Computed values

compound	space group	case	functional	remark	result	lab value
LiBe4AlN4	P2/c	-	HSE06 hybrid DFT	-	calculated minimum direct band gap 5.74 eV	-
NaLaScNbO6	C2/m	-	HSE06 hybrid DFT	-	calculated minimum direct band gap 4.72 eV	-
Bi3TlO4Br2	P4/mmm	-	HSE06 hybrid DFT	-	calculated minimum direct band gap 2.66 eV	-
AgGeI3	P3m1	-	HSE06 hybrid DFT	-	calculated minimum direct band gap 1.19 eV	-
half-Heusler CoHfSb	-	-	DFT (PBE)	-	calculated minimum direct band gap 1.85 eV	-
HgCsF	P4/nmm	-	HSE06 hybrid DFT	-	calculated minimum direct band gap 2.43 eV	-
inverse spinel nickel ferrite	Imma	-	r2SCAN+U	-	calculated minimum direct band gap 2.35 eV	-
ErAgSe2	R-3m	-	HSE06 hybrid DFT	4f levels left out	calculated minimum direct band gap 3.00 eV	-
HgBeBa4As4	C2/m	-	HSE06 hybrid DFT	-	calculated minimum direct band gap 1.23 eV	-
GdCs5S4	I222	-	DFT (PBE)	-	calculated minimum direct band gap 2.17 eV	-
NiAl3O6	P1	-	r2SCAN+U	-	calculated minimum direct band gap 0.84 eV	-
nitratine (sodium nitrate)	-	-	HSE06 hybrid DFT	-	calculated minimum direct band gap 5.46 eV	-
CaBF4Br	R3m	-	HSE06 hybrid DFT	-	calculated minimum direct band gap 6.39 eV	-
arsenopyrite-type FeAsSe	-	no spin	r2SCAN meta-GGA	-	calculated minimum direct band gap 0.74 eV	FeAsSe (arsenopyrite type, P21/c): band gap = 0.6 eV (ceramic, thermal gap, from resistivity at 600-900 K, resistivity vs temperature)
Cs2GeI2Br4	P4/mmm	-	HSEsol	-	calculated minimum direct band gap 0.50 eV; mass per unit volume 4.58 g/cm³	-
TaThYO6	P1	-	HSE06 hybrid DFT	-	calculated minimum direct band gap 5.10 eV; mass per unit volume 8.80 g/cm³; energy above the lowest-energy combination of other phases 159 meV/atom	-
Ca2SiB2O7	C2/c	-	r2SCAN meta-GGA	-	calculated minimum direct band gap 5.86 eV	-
GaCsO2	C2/c	-	r2SCAN meta-GGA	-	calculated minimum direct band gap 3.79 eV	-
LaScB2O6	R-3c	-	r2SCAN meta-GGA	-	calculated minimum direct band gap 5.30 eV	-
MnLiF4	P1	-	r2SCAN+U	-	calculated minimum direct band gap 1.45 eV	-
potassium tetrafluoroborate	R3m	-	PBE0	-	calculated minimum direct band gap 10.96 eV; mass per unit volume 2.33 g/cm³; energy above the lowest-energy combination of other phases 27 meV/atom	KBF4 (Pnma): density = 2.51 g/cm³
BaSbO3	Fm-3m	-	r2SCANh	-	calculated minimum direct band gap 2.77 eV; mass per unit volume 6.73 g/cm³; energy above the lowest-energy combination of other phases 82 meV/atom	smallest direct gap = 2.54 eV (breathing-distorted cubic perovskite, powder, 300 K, diffuse reflectance spectroscopy)
NaTiF4	Cmmm	-	r2SCAN meta-GGA	-	calculated minimum direct band gap 1.34 eV	-
ThCs2Cl6	P-3m1	-	HSE06 hybrid DFT	-	calculated minimum direct band gap 6.41 eV	-
LuTlRb2F6	P-1	-	HSE06 hybrid DFT	-	calculated minimum direct band gap 5.97 eV; mass per unit volume 5.26 g/cm³	-
Ga2CuI7	P1	-	HSE06 hybrid DFT	-	calculated minimum direct band gap 2.96 eV	-
CsLuI2Cl2	P2/c	-	HSE06 hybrid DFT	-	calculated minimum direct band gap 4.68 eV	-
Ga3SiCl6	R3	-	r2SCAN+D4	-	calculated minimum direct band gap 4.10 eV	-
Fe2AlO4	Imma	-	r2SCAN+U	-	calculated minimum direct band gap 0.68 eV	-
stannite Cu2CdGeSe4	I-42m	-	HSE06 hybrid DFT	-	calculated minimum direct band gap 0.88 eV	band gap = 1.2 eV (tetragonal stannite, single crystal, 300 K, optical absorption)
CsTl2Br3	P-3m1	-	HSE06 hybrid DFT	-	calculated minimum direct band gap 3.91 eV	-
NbLu2NaO6	P2_1	-	HSE06 hybrid DFT	-	calculated minimum direct band gap 5.58 eV; mass per unit volume 7.51 g/cm³	-